GaAl5SbAs5 in Pmm2 by PET-OMAD-S (machine-learned potential) -> θ_D^el 335.9 K
Y2Sb in P4/nmm by PET-MAD-S 1.6 (machine-learned potential) -> mean atomic volume 28.5 Å³ per atom
Ti2Nb2Cu3 in P3m1 by HISS -> N(E) within ~0.2 eV of E_F 0.730 states/eV per atom
Ba4Ge in I4/m by PET-OMAD-S (machine-learned potential) -> lowest zone-center optical phonon frequency (negative if imaginary) 39.23 cm-1
Lu2GeSe in R-3m by HSE06 -> mean atomic volume 23.7 Å³ per atom
AuIn2Bi in R3m by SevenNet-0 (machine-learned potential) -> stiffness matrix element C44 5.64 GPa, Poisson's ratio (Voigt–Reuss–Hill average) 0.443, polycrystalline longitudinal sound velocity 2.261 km/s, shear sound speed (polycrystalline) 0.726 km/s, θ_D^el 81.44 K
NiIr5Ge4 in Pm by BEEF-vdW (remark: doubtful: it includes the strain energy of another functional's geometry) -> E_form -0.01 eV atom⁻¹
Sn2YNaO6 in P4/mmm by SevenNet-l3i5+D3(BJ) (machine-learned potential) -> mean atomic volume 13.0 Å³ per atom
PdTa in P4/nmm by r²SCAN -> N(E) within ~0.2 eV of E_F 0.501 states/eV per atom, average Fermi velocity 4.790 10⁵ m/s
CuPd8 in I4/mmm by r²SCAN -> N(E) within ~0.2 eV of E_F 1.495 states/eV per atom, Hill shear modulus 50.97 GPa, Hill Young's modulus E_H 139.9 GPa, stiffness matrix element C11 267.9 GPa, stiffness matrix element C12 113.7 GPa, stiffness matrix element C13 165.5 GPa
YIn3AlN5 in R3m by PBEsol -> mean atomic volume 14.9 Å³ per atom
half-Heusler NiYSb, biaxial ε_∥ = +0.8%, (001) plane by PBEsol -> strain energy E_s 1.558 meV/atom
ordered Sc2S2Te0.5Se0.5 in C2/m by HSE06+D3 -> ρ 3.582 g/cm³, ⟨d_NN⟩ 2.565 Å, unit cell dimension a 19.77 Å, cell length b 3.840 Å, c-axis lattice parameter 6.662 Å, lattice parameter β (conventional cell) 109.4 deg
europium in P63/mmc by PBEsol+U -> mean atomic volume 43.9 Å³ per atom [experiment: Eu (Im-3m): volume = 47.13 Å³/atom (5 K, diffraction)]
SrBiFeNbO6 in R3, -2.25% biaxial strain in the (0001) plane by PBEsol+U -> largest local magnetic moment (spin contribution) 3.781 μ_B
iridium trifluoride in R-3c by WC -> m_h* (harmonic average over directions) 2.137 mₑ